Computed values

NaCl-type aluminium phosphide by SevenNet-l3i5 (machine-learned potential) → shear modulus (Hill average) 49.85 GPa, Young's modulus (Hill average) 128.6 GPa, elastic constant C11 191.9 GPa, elastic constant C12 57.02 GPa, elastic constant C44 40.65 GPa
Pd₉Fe₂Mn [P4/mmm] by MACE-MPA-0 (machine-learned potential) → shear modulus (Hill average) 71.29 GPa, Young's modulus (Hill average) 186.2 GPa, elastic constant C11 218.7 GPa, elastic constant C12 130.6 GPa, elastic constant C13 131.2 GPa, elastic constant C33 214.8 GPa
SnHg₃Ca₂ [R3̄m] by SevenNet-0 (machine-learned potential) → shear modulus (Hill average) 8.11 GPa, Young's modulus (Hill average) 22.71 GPa, elastic constant C11 62.72 GPa, elastic constant C12 38.67 GPa, elastic constant C13 32.65 GPa, elastic constant C33 34.94 GPa
GaAlN2 [R3m] by GGA-PBE → shear modulus (Hill average) 110.8 GPa, Young's modulus (Hill average) 276.4 GPa, elastic constant C11 365.9 GPa, elastic constant C12 108.0 GPa, elastic constant C13 74.66 GPa
Mg2SnGeO6 [R3] by rigid-ion Morse (force field) → shear modulus (Hill average) 78.97 GPa, Young's modulus (Hill average) 204.3 GPa, elastic constant C11 328.7 GPa, elastic constant C12 130.4 GPa, elastic constant C13 85.16 GPa, elastic constant C33 251.3 GPa
Al₂CuAg₂ [R3m] by PET-OMat-S (machine-learned potential) → shear modulus (Hill average) 34.75 GPa, Young's modulus (Hill average) 93.06 GPa, elastic constant C11 138.7 GPa, elastic constant C12 73.40 GPa, elastic constant C13 66.68 GPa, elastic constant C33 181.6 GPa
Al₄NiRh₂Ir [Pmm2] by SevenNet-l3i5 (machine-learned potential) → shear modulus (Hill average) 44.21 GPa, Young's modulus (Hill average) 123.8 GPa, Poisson's ratio (Hill average) 0.400, longitudinal speed of sound in a polycrystal 5.502 km/s, transverse speed of sound in a polycrystal 2.250 km/s, elastic Debye temperature 319.1 K
BiPbAg₂Ca₄ [R3̄m] by PET-OMAD-S (machine-learned potential) → shear modulus (Hill average) 21.17 GPa, Young's modulus (Hill average) 53.99 GPa, elastic constant C11 71.32 GPa, elastic constant C12 26.92 GPa, elastic constant C13 23.12 GPa, elastic constant C33 71.23 GPa
NiPtGe [Pm] by PET-OMat-S (machine-learned potential) → shear modulus (Hill average) 23.18 GPa, Young's modulus (Hill average) 66.13 GPa
TiRb₄Se₄ [P4̄3m] by DFT-LDA → shear modulus (Hill average) 8.47 GPa, Young's modulus (Hill average) 22.30 GPa, elastic constant C11 39.15 GPa, elastic constant C12 10.64 GPa, elastic constant C44 5.90 GPa
SnSi3 [P-4m2], on the lattice of GeSi3 by DFT-LDA → shear modulus (Hill average) 38.47 GPa, Young's modulus (Hill average) 104.8 GPa, elastic constant C11 193.5 GPa, elastic constant C12 83.23 GPa, elastic constant C13 106.5 GPa, elastic constant C33 164.6 GPa
SC16 gallium(III) arsenide by r²SCAN → shear modulus (Hill average) 52.55 GPa, Young's modulus (Hill average) 126.2 GPa, elastic constant C11 140.2 GPa, elastic constant C12 35.50 GPa, elastic constant C44 52.66 GPa, Poisson's ratio (Hill average) 0.201 [experimental value: GaAs (F-43m): shear modulus = 47 GPa (polycrystal, 298 K), Poisson's ratio = 0.24; GaAs (zincblende, F-43m): Young's modulus = 120 GPa]
RbF [F-43m] by MACE-MPA-0 (machine-learned potential) → shear modulus (Hill average) 2.08 GPa, Young's modulus (Hill average) 6.01 GPa, energy relative to the rocksalt structure 93.50 meV/atom, Poisson's ratio (Hill average) 0.445 [experimental value: RbF (NaCl structure, Fm-3m): Young's modulus = 33.35 GPa (polycrystal, 298 K, Voigt-Reuss-Hill average of single-crystal constants, from single-crystal elastic constants); RbF (rock salt, Fm-3m): Poisson's ratio = 0.299 (295 K, Hill average of single-crystal constants, ultrasonic pulse); RbF (rocksalt, Fm-3m): shear modulus = 13 GPa]
ordered Hf₀.₂₅Ti₀.₇₅GeSi [C2] by PET-OMat-S (machine-learned potential) → shear modulus (Hill average) 86.33 GPa, Young's modulus (Hill average) 209.3 GPa, Poisson's ratio (Hill average) 0.212, longitudinal speed of sound in a polycrystal 6.082 km/s, transverse speed of sound in a polycrystal 3.675 km/s, elastic Debye temperature 483.1 K
ordered RuGe₀.₂₅Si₀.₇₅ [P2₁] by SevenNet-l3i5 (machine-learned potential) → shear modulus (Hill average) 56.19 GPa, Young's modulus (Hill average) 149.3 GPa
Pt₂FeCr [Pmmm] by PET-OMat-S (machine-learned potential) → shear modulus (Hill average) 124.0 GPa, Young's modulus (Hill average) 298.7 GPa, highest zone-centre vibration of the computed cell 260.2 cm⁻¹
ordered Ge₁.₅Sn₁.₅N₄ [C2] by PET-OMat-S (machine-learned potential) → shear modulus (Hill average) 66.46 GPa, Young's modulus (Hill average) 169.3 GPa, Poisson's ratio (Hill average) 0.274, Vickers hardness (empirical estimate) 10.04 GPa, longitudinal speed of sound in a polycrystal 5.946 km/s, transverse speed of sound in a polycrystal 3.319 km/s
γ′-Co₃Ta by PET-OMat-S (machine-learned potential) → shear modulus (Hill average) 119.8 GPa, Young's modulus (Hill average) 305.3 GPa, elastic constant C11 323.9 GPa, elastic constant C12 176.2 GPa, elastic constant C44 165.6 GPa, Poisson's ratio (Hill average) 0.274
SnHfZn₂O₆ [R3] by SevenNet-l3i5 (machine-learned potential) → shear modulus (Hill average) 69.80 GPa, Young's modulus (Hill average) 183.3 GPa, elastic constant C11 282.4 GPa, elastic constant C12 133.2 GPa, elastic constant C13 108.3 GPa, elastic constant C33 221.5 GPa
ordered InSb₀.₂₅As₀.₅P₀.₂₅ [P4̄2m] by PET-OMAD-S+D3(BJ) (machine-learned potential) → shear modulus (Hill average) 24.22 GPa, Young's modulus (Hill average) 63.66 GPa, elastic constant C11 77.59 GPa, elastic constant C12 46.00 GPa, elastic constant C13 47.07 GPa, elastic constant C33 78.75 GPa
ordered Ca₀.₅Sr₀.₅SnO₃ [P4/mmm] by SevenNet-0 (machine-learned potential) → shear modulus (Hill average) 78.56 GPa, Young's modulus (Hill average) 199.2 GPa, elastic constant C11 271.8 GPa, elastic constant C12 80.39 GPa, elastic constant C13 77.01 GPa, elastic constant C33 273.2 GPa
TaW₃Ge₂Si₆ [C2/m] by SevenNet-l3i5 (machine-learned potential) → shear modulus (Hill average) 90.93 GPa, Young's modulus (Hill average) 238.9 GPa, Poisson's ratio (Hill average) 0.314, longitudinal speed of sound in a polycrystal 5.771 km/s, transverse speed of sound in a polycrystal 3.008 km/s, elastic Debye temperature 411.8 K
TaHfO₄ [P4̄m2] by SevenNet-0 (machine-learned potential) → shear modulus (Hill average) 54.05 GPa, Young's modulus (Hill average) 147.2 GPa, elastic constant C11 292.4 GPa, elastic constant C12 222.4 GPa, elastic constant C13 89.28 GPa, elastic constant C33 253.4 GPa
rock-salt lead(II) telluride [Fm3̄m] by GGA-PBEsol → shear modulus (Hill average) 27.58 GPa, Young's modulus (Hill average) 68.79 GPa, elastic constant C11 127.1 GPa, elastic constant C12 4.40 GPa, elastic constant C44 15.07 GPa [experimental value: shear modulus = 22 GPa (cubic, polycrystal, 293 K, isotropic average from single-crystal data), Young's modulus = 54.1 GPa (rock salt, ultrasonic sound velocity), C11 = 108 GPa (303.2 K, measured by Houston et al.), C12 = 7.7 GPa (single crystal, 298 K, adiabatic), C44 = 13 GPa (302 K, ultrasonic pulse-echo)]
Cs2PbSnCl6 [P4/mmm] by PET-OMat-S (machine-learned potential) → shear modulus (Hill average) 9.32 GPa, Young's modulus (Hill average) 24.51 GPa, elastic constant C11 48.44 GPa, elastic constant C12 8.74 GPa, elastic constant C13 8.88 GPa, elastic constant C33 48.75 GPa
Li₃SbS₄ (lithium thioantimonate) [P4̄3m] by DFT-LDA → shear modulus (Hill average) 5.69 GPa, Young's modulus (Hill average) 14.41 GPa, elastic constant C11 26.34 GPa, elastic constant C12 2.19 GPa, elastic constant C44 3.26 GPa
InTiO₃ [R3c] by SevenNet-l3i5 (machine-learned potential) → shear modulus (Hill average) 39.60 GPa, Young's modulus (Hill average) 99.42 GPa, elastic constant C11 118.3 GPa, elastic constant C12 33.36 GPa, elastic constant C13 44.54 GPa, elastic constant C33 130.4 GPa
zinc-blende cadmium sulphide [F4̄3m] by PET-OMat-S (machine-learned potential) → shear modulus (Hill average) 18.35 GPa, Young's modulus (Hill average) 49.39 GPa, elastic constant C11 67.62 GPa, elastic constant C12 46.48 GPa, elastic constant C44 26.53 GPa, Poisson's ratio (Hill average) 0.346 [experimental value: CdS (P63mc): Young's modulus = 45 GPa, Poisson's ratio = 0.38; CdS (hexagonal, P63mc): shear modulus = 15 GPa (293 K, polycrystal average from single-crystal data)]
Ca₃O₂Se [P3̄m1] by SevenNet-0 (machine-learned potential) → shear modulus (Hill average) 37.75 GPa, Young's modulus (Hill average) 95.37 GPa, elastic constant C11 113.4 GPa, elastic constant C12 56.62 GPa, elastic constant C13 35.60 GPa, elastic constant C33 121.8 GPa
In4Ga3ScN8 [Pm] by MACE-MPA-0 (machine-learned potential) → shear modulus (Hill average) 56.59 GPa, Young's modulus (Hill average) 146.8 GPa
BiMg₂Sb₃O₁₂ [Cmm2] by MACE-MPA-0 (machine-learned potential) → shear modulus (Hill average) 80.47 GPa, Young's modulus (Hill average) 204.4 GPa, Poisson's ratio (Hill average) 0.270, longitudinal speed of sound in a polycrystal 6.389 km/s, transverse speed of sound in a polycrystal 3.584 km/s, elastic Debye temperature 518.7 K
K4GeCS6 [P-62m] by PET-MAD-S 1.6 (machine-learned potential) → shear modulus (Hill average) 7.62 GPa, Young's modulus (Hill average) 20.50 GPa, Poisson's ratio (Hill average) 0.345, longitudinal speed of sound in a polycrystal 3.887 km/s, transverse speed of sound in a polycrystal 1.890 km/s, elastic Debye temperature 207.9 K